compound & symmetry & system & method & remark & result & measured \\
\hline
Hf2TaSe3Te3 & P3m1, No. 156 & (0001) plane strained biaxially by -4.5%, remaining dimensions unchanged & r²SCAN+D3(BJ) & - & lowest Γ-point phonon frequency excluding acoustic modes (imaginary reported as negative) 21.52 cm⁻¹ & - \\
Sr2PdAl2Ga & P-6m2, No. 187 & - & OFR2 & - & density of electronic states g(E) within roughly 0.2 eV on either side of the Fermi level 0.669 states/eV per atom & - \\
Mg4Zn3In & P4/mmm & - & r²SCAN+D3(BJ) & - & V/N 18.3 Å³ per atom & - \\
B2 LuZn & Pm-3m & - & GGA-PBEsol & - & V/N 20.2 Å³ per atom & volume = 21.27 Å³/atom (diffraction) \\
SrPdAl3 & I4mm, No. 107 & - & PET-OMat-S (machine-learned potential) & - & ΔHf -0.54 eV atom⁻¹ & - \\
In3Ga3P5Bi & Cm, No. 8 & - & MS-PBEl & doubtful: it includes the strain energy of another functional's geometry & ΔHf -0.18 eV atom⁻¹ & - \\
La3YO4F4 & I4mm, No. 107 & - & r²SCAN & - & εs 14.4 & - \\
PtTeI2 & P2_1/m, No. 11 & - & GW (G₀W₀@PBE) & - & computed smallest valence-to-conduction band gap at the same k-point 1.451 eV & - \\
RhAsSe & P2_13, No. 198 & same cell size and shape as RhAsTe & HSE & - & computed smallest valence-to-conduction band gap at the same k-point 1.785 eV & - \\
RhNiCu & P4mm & - & r²SCAN & - & lowest Γ-point phonon frequency excluding acoustic modes (imaginary reported as negative) 87.42 cm⁻¹ & - \\
YPdP & F-43m, No. 216 & - & EV93 & doubtful & relative permittivity εr (electronic contribution, averaged over directions) 14.66; directionally averaged long-wavelength refractive index 3.829 & - \\
RuIn3 & P4_2/mnm, No. 136 & - & r²SCAN+D3(BJ)-ATM & - & ΔHf -0.24 eV atom⁻¹ & - \\
In3P2As & Pmm2 & - & GFN1-xTB (tight binding) & - & lowest Γ-point phonon frequency excluding acoustic modes (imaginary reported as negative) 33.64 cm⁻¹ & - \\
YCo4Ga & F-43m, No. 216 & -2% strain applied along the [001] axis & PET-OMat-S (machine-learned potential) & without LO-TO splitting & top zone-centre optical mode 300 cm⁻¹ & - \\
ordered In0.5Ga0.5Se & P3m1, No. 156 & - & HSE06+D3 & - & V/N 27.4 Å³ per atom & - \\
2H-VTe2 & - & - & r²SCAN-L & - & magnetic moment per atom 0.33 μ_B/atom & - \\
ScSe & P6_3/mmc, No. 194 & - & OFR2 & - & V/N 20.2 Å³ per atom & ScSe (Fm-3m): volume = 20.09 Å³/atom (diffraction) \\
AsSe2 & C2/m, No. 12 & - & r²SCAN+D4 & - & computed bandgap 0.77 eV & - \\
ZrSn2N4 & R3m, No. 160 & - & r²SCAN & - & V/N 13.4 Å³ per atom & - \\
NaBaSeF & P4/nmm, No. 129 & - & N12 & doubtful & hole effective mass (harmonic mean over directions) 0.946 m0 & - \\
MgSnO3 & P2_1/m, No. 11 & - & GGA-PBEsol & - & lowest Γ-point phonon frequency excluding acoustic modes (imaginary reported as negative) 89.46 cm⁻¹ & - \\
LiGaO2 & I-42d, No. 122 & - & HSE06+BSE & - & n_BSE(589 nm) 1.896 & LiGaO2 (Pna21): refractive index = 1.7653 (single crystal, at 580 nm, greatest principal value) \\
ordered Ga0.5Al0.5BP2 & Amm2, No. 38 & - & GGA-PBEsol & - & computed smallest valence-to-conduction band gap at the same k-point 0.600 eV & - \\
NiSi2 & P4/mmm, No. 123 & - & HSE & - & lowest Γ-point phonon frequency excluding acoustic modes (imaginary reported as negative) 183.4 cm⁻¹ & - \\